DFT results

| crystal | symmetry | theory | remark | result | observed |
|---|---|---|---|---|---|
| orthorhombic LaAl intermetallic | #63 | revPBE+D3 | - | a 9.349 Å; b-axis length 7.631 Å; length of lattice vector c 5.617 Å | - |
| tetragonal ZnMn₂O₄ (zinc manganite) | #141 | r²SCAN0 | - | a 5.684 Å; length of lattice vector c 9.195 Å | a = 5.75, c = 9.17 Å (hetaerolite) |
| monoclinic B3 H1 Li1 Na1 O8 Si1 | #14 | HSE06+D3 | - | a 6.700 Å; b-axis length 13.711 Å; length of lattice vector c 7.616 Å; β angle 124.11 ° | - |
| C15 RbBi₂ | - | DFT (LDA) | - | a 9.376 Å | a = 9.609 Å (C15) |
| hexagonal B1 In2 O12 P3 | #176 | r²SCANh | - | a 8.196 Å; length of lattice vector c 7.782 Å | a = 8.17, c = 7.737 Å (293 K, diffraction) |
| Cs | Fm-3m | rVV10 | - | a 7.400 Å | - |
| hafnium indium carbide MAX phase | - | SCAN | - | a 3.298 Å; length of lattice vector c 14.693 Å | a = 3.308 Å (powder, X-ray diffraction) |
| monoclinic Tl₂Te (thallium(I) telluride) | #15 | BLYP | it relaxed far from the starting structure | a 18.524 Å; b-axis length 9.680 Å; length of lattice vector c 32.720 Å; β angle 97.17 ° | - |
| Heusler Mn2VAl | Fm-3m | vdW-DF3-opt2 | - | a 5.767 Å | a = 5.874 Å (L21, 298 K) |
| orthorhombic Ca₂CuO₃ (dicalcium cuprate) | #71 | rVV10 | - | a 3.272 Å; b-axis length 3.832 Å; length of lattice vector c 12.230 Å | a = 3.259, b = 3.779, c = 12.239 Å (diffraction, on the paper's own axes) |
| wurtzite cadmium sulfide | - | LAK | - | a 4.224 Å; length of lattice vector c 6.859 Å | a = 5.83 Å |
| orthorhombic Cs₂Sb (cesium antimonide) | #62 | DFT (PBE) | it relaxed far from the starting structure | a 16.647 Å; b-axis length 6.542 Å; length of lattice vector c 11.259 Å | a = 15.985, b = 6.319, c = 10.995 Å (diffraction, on the paper's own axes) |